{"formula": "3C-gallium phosphide", "xc": "PBE0", "theoretical E_g [eV]": 2.98, "experimental value": "band gap = 2.26 eV (approximate)"}
{"formula": "copper aluminum gallium oxide Cu2AlGaO4", "sg": "Imm2, #44", "case": "+1% biaxial strain parallel to (001)", "xc": "DFT-PBEsol", "theoretical E_g [eV]": 1.35, "experimental value": "unstrained CuAl0.5Ga0.5O2 (alloy, R-3m): band gap = 2.84 eV (optical absorption)"}
{"formula": "GeBiSbTe4", "sg": "R3m, #160", "xc": "DFT-r2SCAN", "remark": "doubtful: the gap is so narrow that the bands may be crossed or inverted", "theoretical E_g [eV]": 0.08, "experimental value": "GeBiSbTe4 (trigonal, R-3m): band gap = 0.2 eV"}
{"formula": "CdZn3S4", "sg": "P3m1", "xc": "HSE06@PBE", "theoretical E_g [eV]": 2.69, "experimental value": "Cd0.25Zn0.75S (alloy, P63mc): band gap = 3.2 eV (film, optical absorption)"}
{"formula": "lithium tantalum niobium oxide Li2TaNbO6", "sg": "R-3, #148", "case": "+2.4% biaxial strain parallel to (0001)", "xc": "DFT-PBEsol", "theoretical E_g [eV]": 2.69}
{"formula": "lanthanum yttrium aluminum oxide LaYAl2O6", "sg": "P4/mmm, #123", "xc": "HSE06@PBE", "theoretical E_g [eV]": 4.92}
{"formula": "rubidium lithium niobium oxide RbLiNb2O6", "sg": "R32, #155", "case": "in the unit cell of KLiNb2O6", "xc": "HSE06@PBE", "theoretical E_g [eV]": 3.72}
{"formula": "Sc5AlN6", "sg": "P4/mmm", "xc": "PBE0", "remark": "doubtful: the step to a band edge, which was taken from another method's bands, may not hold here", "theoretical E_g [eV]": 1.63}
{"formula": "RbSbP2", "sg": "Fd-3m", "case": "on the lattice of CsSbP2", "xc": "DFT-PBEsol", "theoretical E_g [eV]": 0.00}
{"formula": "PbSi3C2Ge2", "sg": "Pm", "case": "-1% uniaxial strain along [001]", "xc": "DFT-PBEsol", "theoretical E_g [eV]": 0.00}
{"formula": "hafnium molybdenum nitride HfMoN2", "sg": "P-3m1, #164", "case": "ε_biax = +2% in the (0001) plane, all other strains zero", "xc": "DFT (LDA)", "theoretical E_g [eV]": 0.00}
{"formula": "GaBP2", "sg": "P-4m2, #115", "case": "at p = 20 GPa", "xc": "DFT-HSE06", "remark": "doubtful: the step to a band edge, which was taken from another method's bands, may not hold here", "theoretical E_g [eV]": 0.52}
{"formula": "silver indium tin antimonide Ag3In3SnSb", "sg": "Pm, #6", "xc": "LAK", "theoretical E_g [eV]": 0.00}
{"formula": "Cd4Se2STe", "sg": "Pmm2, #25", "case": "uniaxial strain ε = -1.5% along [100]", "xc": "DFT-PBE", "theoretical E_g [eV]": 0.25}
{"formula": "Cs2Ge2Br3I3", "sg": "Pmmm, #47", "case": "at p = 1.5 GPa", "xc": "HSE06@PBE", "theoretical E_g [eV]": 0.79}
{"formula": "LiPbAlBi2", "sg": "Pmmm", "case": "+2.4% biaxial strain in the (001) plane", "xc": "DFT-PBEsol", "theoretical E_g [eV]": 0.00}